PuRh2 (Fd-3m): theory against experiment

Lattice constant a. Calculations give 7.41 Å with GGA-PBEsol. In the lab it is 7.488 Å (MgCu2 type).

Formation energy. Calculations give -0.501 eV/atom with PET-OMat-S (machine-learned potential), -0.598 eV/atom with GGA-PBEsol, -0.559 eV/atom with SOGGA and -0.625 eV/atom with r²SCAN. Measurements give -180 kJ/mol, or -0.62 eV/atom (formation enthalpy, 298 K, Knudsen effusion mass spectrometry).

Band gap. Calculations give 0.00 eV with GGA-PBEsol, 0.00 eV with optB86b-vdW, 0.00 eV with r²SCAN, 0.00 eV with HSE, 0.00 eV with SOGGA, 0.00 eV with PBEsol+SOC and 0.00 eV with HSEsol. In the lab it is 0 eV (MgCu2 type, a metal, no gap).

Volume. Calculations give 17.54 Å³/atom with r²SCAN, 17.45 Å³/atom with HSE, 16.94 Å³/atom with HSEsol, 16.95 Å³/atom with GGA-PBEsol, 16.67 Å³/atom with SOGGA and 17.45 Å³/atom with PET-OMat-S (machine-learned potential). Experiment gives 17.49 Å³/atom (diffraction).